monoclinic Ca₃Ir₂Si₄ (C2/m)
functional: HSE06 hybrid DFT
density of states within about 0.4 eV of the Fermi level: 0.331 states/eV per atom

Sn2Pt3S3Se7 (P3m1), neutral Pt interstitial, 45-atom cell
functional: rVV10
remark: doubtful: the cells may differ in a second way, such as a distortion that only some of them made, so their differences needn't come from the stated change
density of states within about 0.4 eV of the Fermi level: 0.264 states/eV per atom

orthorhombic FeCo₃Pt₂Ni₆ (Immm)
functional: r2SCAN+rVV10
net magnetic moment: 1.17 μB/atom

monoclinic Ni₃Cu(0 1 0) (C2/m), 6.2 Å film
functional: HSE06 hybrid DFT
remark: doubtful: the run may have ended in a false, metastable or unconverged electronic or spin state
density of states within about 0.2 eV of the Fermi level: 0.229 states/eV per atom
spin polarisation near the Fermi level: -11.84 %
largest spin moment on one atom: 1.079 μB

monoclinic InGaS₂ (P2₁/m)
functional: PET-OMAD-S (machine-learned potential)
lowest optical phonon at the zone centre (negative if imaginary): 39.93 cm⁻¹

tetragonal CaFe₂Si₂(1 0 1) (I4/mmm), 7.2 Å film
functional: DFT-LDA
work function: 4.36 eV

Ag6Al (R-3), neutral Ag vacancy, 28-atom cell
functional: LAK
density of states within about 0.4 eV of the Fermi level: 0.275 states/eV per atom

CaMgZn2Al (I-4m2), (100) surface, 6.3 Å film
functional: r2SCAN meta-GGA
density of states within about 0.2 eV of the Fermi level: 0.560 states/eV per atom

trigonal IrCoPbO₆ (P312), neutral Pb interstitial (Pbᵢ), 27-atom cell
functional: r2SCAN meta-GGA
density of states within about 0.4 eV of the Fermi level: 0.423 states/eV per atom

BaPdN (P42/mmc), O substituting for N, 1 in 8
functional: HSE06 hybrid DFT
remark: doubtful: it includes the strain energy of another functional's geometry
substitution energy: -3.21 eV

orthorhombic TaV₂Ge₆(0 0 1) (C222), 13.2 Å film
functional: DFT (PBEsol)
density of states within about 0.2 eV of the Fermi level: 0.663 states/eV per atom
spin polarisation near the Fermi level: -5.09 %
largest spin moment on one atom: 1.186 μB

NaSrAs (F-43m), (110) surface, 10.1 Å film
functional: r2SCAN meta-GGA
ionization energy: 3.64 eV

tetragonal Pd₃NiCu₂ (P4/mmm), neutral N interstitial defect (Nᵢ), 24-atom cell
functional: vdW-DF2
density of states within about 0.4 eV of the Fermi level: 0.794 states/eV per atom
spin polarisation near the Fermi level: -19.96 %
net spin moment of the cell: 2.091 μB
largest spin moment on one atom: 0.683 μB

Sc2Pt4AlSi3 (P-4m2), neutral Si-on-Sc antisite, 40-atom cell, from the pure elements
functional: PET-OMat-S (machine-learned potential)
formation energy: 3.70 eV

hexagonal LuAuSi (P6̄m2), Ga substitutional on Si (Ga_Si), 1 in 8
functional: r2SCAN meta-GGA
density of states within about 0.4 eV of the Fermi level: 0.165 states/eV per atom

Sc₅GeS₄, (110)-oriented film, about 12 Å thick ({210} on the underlying cubic axes), with In for the outermost Sc
functional: HSE06 hybrid DFT
density of states within about 0.2 eV of the Fermi level: 0.169 states/eV per atom

rhombohedral Hf₄Zr₃Ti₃Rh₂ (R3̄m)
functional: SOGGA
density of states within about 0.4 eV of the Fermi level: 1.121 states/eV per atom

Ca2Ta2O7 (Fd-3m), Ni substituting for Ca, 1 in 8
functional: DFT (PBEsol)
lattice constant a: 10.38 Å
mean distance from the doped site to its 2 nearest neighbours: 1.855 Å
change in volume per atom: -0.709 %

paramontroseite vanadium dioxide (Pnma)
functional: DFT (PBEsol)
lattice constant a: 9.261 Å
lattice constant b: 2.811 Å
lattice constant c: 4.801 Å
experiment: a = 9.39, b = 2.93, c = 4.89 Å (diffraction, on the paper's own axes)

tetragonal Ta₄NiP(1 0 1) (P4/mcc), 5.7 Å film
functional: HSE06 hybrid DFT
density of states within about 0.2 eV of the Fermi level: 0.676 states/eV per atom

Rb2CaZn2S4 (C2/m), neutral Rb interstitial, 36-atom cell, from the pure elements
functional: DFT-LDA
remark: doubtful: it includes the strain energy of another functional's geometry
formation energy: 1.37 eV

tetragonal U₂RhC₂ (I4/mmm)
functional: DFT (PBEsol)
density of states within about 0.4 eV of the Fermi level: 1.649 states/eV per atom
spin polarisation near the Fermi level: 40.78 %
largest spin moment on one atom: 0.635 μB

LiAg3Cu2P2S8 (C2)
functional: HSE06 hybrid DFT
density: 4.064 g/cm³
mean distance to the nearest neighbour: 2.203 Å
lattice constant a: 7.890 Å
lattice constant b: 10.07 Å
lattice constant c: 7.979 Å
β of the conventional cell: 90.32 °

Ti2W3 (R-3m), (0001) surface, 9.1 Å film
functional: DFT (PBEsol)
calculated band gap: 0.00 eV

tetragonal BaRuIrGe₂ (I4̄m2), neutral Ge vacancy defect (Vac_Ge), 25-atom cell, from the pure elements
functional: MACE-MPA-0 (machine-learned potential)
formation energy: 3.02 eV

tetragonal Zr₃Fe₂Cu(1 1 0) (P4/mmm), 8.8 Å film
functional: HSE06 hybrid DFT
work function: 3.97 eV

tetragonal Fe₄PdPtB₄ (P4/m)
functional: r2SCAN+SOC
density of states within about 0.4 eV of the Fermi level: 0.574 states/eV per atom
largest spin moment on one atom: 2.636 μB
largest orbital moment on one atom, in size: 0.052 μB
energy of mixing from Fe2PdB2 and Fe2PtB2 in the P4/mbm structure: 1.725 meV/atom

CaAuBi (Cmc21)
functional: r2SCAN meta-GGA
lattice constant a: 4.806 Å
lattice constant b: 8.323 Å
lattice constant c: 7.859 Å

rhombohedral W₂S₃Se (R3m)
functional: rev-vdW-DF2
shear modulus (Hill average): 40.13 GPa
Young's modulus (Hill average): 97.52 GPa
Poisson's ratio (Hill average): 0.215

orthorhombic CsBeF₃(0 0 1) (P2₁2₁2₁), 12.9 Å film
functional: DFT (PBEsol)
mean distance to the nearest neighbour: 1.817 Å
distance between the film's outermost nuclei: 10.43 Å
shortest distance between two atoms: 1.510 Å

Ta5Ru6Cu (Immm), (001) surface, 13.1 Å film
functional: vdW-DF2
remark: doubtful: it includes the strain energy of another functional's geometry
surface energy: 1.81 J/m2

monoclinic La₅Sn₂O₁₂ (C2/m)
functional: r2SCAN meta-GGA
density of states within about 0.4 eV of the Fermi level: 0.834 states/eV per atom